PBE+U predicts that Ba$_3$LuCrO$_6$ in R$\bar{3}$c has an energy of formation of -3.15 eV/atom.

PET-MAD-S 1.6 (machine-learned potential) predicts that InBPAs in R3m has an energy of formation of 0.00 eV/atom.

PBE predicts that Sn3PO4F3 in R3 (+1.6% uniaxial strain along [1-100], other dimensions held) has a computed smallest direct gap of 3.980 eV. Measurements on Sn3PO4F3 (R3) find an optical gap of 4.31 eV (at room temperature, by diffuse reflectance, on a powder).

PBE+D3(BJ) predicts that W$_3$TiSe$_5$Te$_3$ in Pm has an energy of formation of -0.45 eV/atom.

r2SCAN gives SnCO$_4$ in I$\bar{4}$ a mean electron mass of 0.56 m_e.

r2SCAN predicts that Au2Pb in Fd-3m (-1.6% biaxial strain in the (001) plane) (remark: doubtful: the k-mesh, or the interpolation on it, may be too coarse) has a density of 15.52 g/cm³ and a strain normal to the (001) plane of 2.017 %.

PET-OMAD-S+D3(BJ) (machine-learned potential) predicts that AlGaN$_2$ in R$\bar{3}$m (keeping the ScGaN$_2$ lattice) has an elastic constant C44 of 57.51 GPa, a Poisson's ratio (Hill average) of 0.274, a longitudinal speed of sound in a polycrystal of 6.566 km/s, a transverse speed of sound in a polycrystal of 3.665 km/s and an elastic Debye temperature of 562.9 K.

PBE predicts that BaSrTi$_2$O$_6$ in P4/mmm (ε_[001] = +3%, uniaxial) has a hole mass (harmonic mean over directions) of 1.188 m_e.

PBE+U gives TlMnSnF$_7$ in Cmcm a volume of 15.6 Å³/atom.

r2SCAN predicts that In5GaSb6 in P-4m2 has an energy of formation of -0.22 eV/atom.

r2SCAN gives half-Heusler DyPtBi (-0.5% (001) biaxial strain) (remark: doubtful: the cells may be in different spin or electronic states, so their differences needn't come from the stated change) a net moment of 1.60 μB/atom.

PBE gives HfZr$_2$Zn in Fm$\bar{3}$m a lowest optical phonon at the zone centre (negative if imaginary) of 119.6 cm⁻¹.

AM05 gives rocksalt HfN in Fm$\bar{3}$m a volume of 11.3 Å³/atom. As measured, it has a volume of 11.53 Å³/atom (diffraction).

PBEsol predicts that inverse spinel Fe$_3$O$_4$ (ε_[001] = -1%, uniaxial) has a density of 5.458 g/cm³, a mean distance to the nearest neighbour of 1.901 Å, a shortest distance from O to its first shell of neighbours of 1.854 Å, a longest distance from O to its first shell of neighbours of 2.033 Å and a mean transverse strain of 0.382 %. When unstrained Fe3O4 (Fd-3m) is measured, the density is 5.18 g/cm³ (298 K).

PBE+U gives CsRb$_2$Mn$_2$F$_9$ in P6$_3$/mmc a net moment of 0.57 μB/atom.

PBEsol gives Nb$_5$C$_6$ in P6$_3$/mcm a density of 6.913 g/cm³, a mean distance to the nearest neighbour of 2.193 Å, a lattice constant a of 5.465 Å, a lattice constant c of 9.969 Å and a mean distance from the C site to its 5 nearest neighbours of 2.197 Å.